Within SevenNet-0+D3(BJ) (machine-learned potential), CClN (space group I4mm) (P = 3 GPa) is found to have a volume of 17.1 Å³/atom. Experimentally, CClN (Pmmn) at ambient pressure has a volume of 21.63 Å³/atom (diffraction).

Cu2NiO2 (space group C2/c) (ferromagnetic alignment) was studied in GGA-PBEsol, where its largest spin moment on one atom equals 1.331 μB.

Within DFT-LDA, Co2NiCu3 (space group P3m1) (remark: doubtful: it includes the strain energy of another functional's geometry) is found to have a formation energy of 0.10 eV/atom.

Within EAM (force field), ZrTa2Fe3 (space group P4/mmm) (remark: without LO-TO splitting) is found to have a highest zone-center phonon frequency of 248 cm-1.